Computed values

Compound & Space group & System & Method & Remark & Highest optical phonon frequency at Γ [1/cm] & experiment \\
\hline
hexagonal PtAl$_{6}$Si$_{2}$ & P-62m, No. 189 & - & MACE-MPA-0 (machine-learned potential) & without LO-TO splitting & 337 & - \\
hexagonal ZnTe & P6$_{3}$mc, No. 186 & +0.75% uniaxial strain along [11-20] & PBEsol & without LO-TO splitting & 183 & unstrained ZnTe (zinc blende, F-43m): highest zone-centre phonon = 177 cm⁻¹ (single crystal, 300 K, off-resonance Raman) \\
trigonal ordered LiSe$_{0.75}$S$_{0.25}$ & P3m1, No. 156 & +5.4% shear strain between [0001] and [11-20] & BLYP & without LO-TO splitting & 327 & - \\
orthorhombic Zr$_{3}$InB$_{4}$ & Pmmm, No. 47 & - & MACE-MPA-0 (machine-learned potential) & without LO-TO splitting & 728 & - \\
monoclinic Ag$_{2}$ZnGeSe$_{2}$Te$_{2}$ & C2, No. 5 & - & SevenNet-0 (machine-learned potential) & without LO-TO splitting & 217 & - \\
rhombohedral F & R-3m, No. 166 & at 1 GPa & rVV10 & without LO-TO splitting & 899 & - \\
tetragonal Cs$_{2}$HgGeSe$_{4}$ & I-42m, No. 121 & - & PBEsol & without LO-TO splitting & 263 & - \\
tetragonal HfNiCuSi$_{2}$ & I-4m2, No. 119 & - & r2SCAN & without LO-TO splitting & 528 & - \\
SrCaBi4O8 & Cm & +1.2% biaxial strain in the (100) plane & rVV10 & without LO-TO splitting & 633 & - \\
orthorhombic K$_{2}$AuBr$_{2}$Cl$_{2}$ & Cmmm, No. 65 & -1.5% biaxial strain in the (001) plane, other dimensions held & r2SCAN & without LO-TO splitting & 268 & - \\
orthorhombic Y$_{2}$RhSi & Amm2, No. 38 & - & r2SCAN & without LO-TO splitting & 307 & - \\
orthorhombic Ca$_{2}$Ni$_{4}$B$_{4}$ON & Cmmm, No. 65 & - & r2SCAN & without LO-TO splitting & 1237 & - \\
tetragonal V$_{2}$Si & I4/mcm, No. 140 & on the lattice of Mo2Si & SevenNet-l3i5 (machine-learned potential) & without LO-TO splitting & 407 & - \\
monoclinic Ba$_{2}$LaAsO$_{6}$ & C2/m, No. 12 & - & r2SCAN & without LO-TO splitting & 737 & - \\
tetragonal Cu$_{4}$MnSe$_{4}$ & I-42m, No. 121 & at 8 GPa & PBEsol & without LO-TO splitting & 295 & - \\
orthorhombic ordered In$_{0.75}$Ga$_{0.25}$P$_{0.75}$As$_{0.25}$ & Amm2, No. 38 & +3% biaxial strain in the (001) plane, other dimensions held & HSE06 & without LO-TO splitting & 316 & - \\
trigonal Yb$_{2}$O$_{2}$Se & P-3m1, No. 164 & - & PBEsol & without LO-TO splitting & 448 & - \\
RbCs4AuP2 & R-3m & - & PET-MAD-S 1.6+D3(BJ) (machine-learned potential) & without LO-TO splitting & 296 & - \\
orthorhombic Sr$_{2}$CdAsSb & Cmc2$_{1}$, No. 36 & +1% biaxial strain in the (010) plane & r2SCAN & without LO-TO splitting & 163 & - \\
rhombohedral Ti$_{2}$PtNiGe$_{2}$ & R3m, No. 160 & +2% uniaxial strain along [0001] & r2SCAN & without LO-TO splitting & 291 & - \\
orthorhombic CuScO$_{2}$ & Pna2$_{1}$, No. 33 & on the lattice of CuGaO2 & MACE-MPA-0 (machine-learned potential) & without LO-TO splitting & 613 & - \\
tetragonal CaMg$_{2}$Ag$_{2}$ & I4/mmm, No. 139 & +2% biaxial strain in the (100) plane & PBEsol & doubtful: the k-mesh, or the interpolation on it, may be too coarse; without LO-TO splitting & 286 & - \\
MgY2SiO6 & I4/m & - & r2SCAN & without LO-TO splitting & 814 & - \\
tetragonal ordered Sn$_{0.5}$Ge$_{3.5}$C & I-4m2, No. 119 & +2% biaxial strain in the (100) plane & r2SCAN & without LO-TO splitting & 501 & - \\